- Bi₂IO₄Yb (P4/mmm): r²SCAN mean atomic volume 18.5 Å^3/atom; vs measured: volume = 17.92 Å³/atom (diffraction)
- Co₄CuPt₅ (P4/mmm): EAM (force field) mean atomic volume 12.9 Å^3/atom
- Al₂BaGa₂O₇ (P6₃/m), under 6 GPa: PBEsol mean atomic volume 11.8 Å^3/atom
- CuO (P42/mmc), +1.5% biaxial strain in the (110) plane: r²SCAN mean atomic volume 10.8 Å^3/atom; vs measured: unstrained CuO (C2/c): volume = 10.13 Å³/atom (diffraction)
- SSb₄Se₅ (C2/m): PBEsol mean atomic volume 27.3 Å^3/atom
- C₃CdTi₄ (P6₃/mmc): PBEsol mean atomic volume 12.3 Å^3/atom
- CoPd₅ (Cmmm), under 7.5 GPa: r²SCAN mean atomic volume 14.0 Å^3/atom
- tetrataenite (FeNi): LAK (remark: not the ground state; doubtful: it relaxed to a cell whose proportions differ from the given one's by over 8%) mean atomic volume 11.9 Å^3/atom; vs measured: volume = 11.49 Å³/atom (diffraction)
- LiBa2AgP2 (P-6m2): r²SCAN mean atomic volume 26.1 Å^3/atom
- PtW₈ (I4/mmm): PET-OMat-S (machine-learned potential) mean atomic volume 16.2 Å^3/atom
- Y4IrTe3 (I4/mmm): PET-OMAD-S (machine-learned potential) mean atomic volume 26.7 Å^3/atom
- AuCu3-type Tl₃Y: r²SCAN mean atomic volume 26.5 Å^3/atom; vs measured: volume = 25.63 Å³/atom (diffraction)
- AuMgSb (F4̄3m), -1% (001) biaxial strain: PET-OMAD-S (machine-learned potential) mean atomic volume 22.2 Å^3/atom
- Cd₂CuInSe₄ (I4̄2m): PBEsol mean atomic volume 26.2 Å^3/atom
- BaKP (F4̄3m): r²SCAN mean atomic volume 37.1 Å^3/atom
- As₂MnSc₆ (P6̄2m): r²SCAN mean atomic volume 19.9 Å^3/atom
- BaIn2 (P6/mmm): SG4 mean atomic volume 31.9 Å^3/atom
- RuCo3Al4 (P4/mmm): PBEsol mean atomic volume 11.8 Å^3/atom
- CaPS₃ (R3̄): rev-vdW-DF2 mean atomic volume 23.4 Å^3/atom
- WMoO6 (R3m), -1% biaxial strain in the (0001) plane: PET-MAD-S 1.6 (machine-learned potential) mean atomic volume 14.0 Å^3/atom
- RbNaZnTe2 (C2/c): AM05 mean atomic volume 34.9 Å^3/atom
- Al₇Co₂Nb₂Ta (Cm): PET-OMat-S (machine-learned potential) mean atomic volume 15.2 Å^3/atom
- SrCaRu2O6 (P4/mmm): PBEsol (remark: doubtful) mean atomic volume 11.8 Å^3/atom
- Ag₇AuCd₂Sb (Cm): MACE-MPA-0 (machine-learned potential) mean atomic volume 19.2 Å^3/atom
- AsLiSn (R3̄m): rev-vdW-DF2 mean atomic volume 22.5 Å^3/atom
- Cr₂Ta₃ (I4/mmm): PBEsol mean atomic volume 15.0 Å^3/atom
- GaB4As3PSb (P1), at 3 GPa: PET-OMat-S (machine-learned potential) mean atomic volume 15.5 Å^3/atom
- C₂₄H₁₄N₂O₂Te₂ (P2₁/c): r2SCAN+D3(BJ) mean atomic volume 10.8 Å^3/atom
- CGe₃Pb₂ (Cm), under 2 GPa: r²SCAN mean atomic volume 23.3 Å^3/atom
- PPtRu (F4̄3m): PET-OMat-S (machine-learned potential) mean atomic volume 14.7 Å^3/atom
- N₆TiVZr₄ (Amm2): PET-OMat-S (machine-learned potential) mean atomic volume 11.2 Å^3/atom
- CuNbO₃ (P2₁/c), +0.8% (100) biaxial strain: r²SCAN mean atomic volume 11.1 Å^3/atom; vs measured: unstrained CuNbO3 (C2/m): volume = 13.54 Å³/atom (diffraction)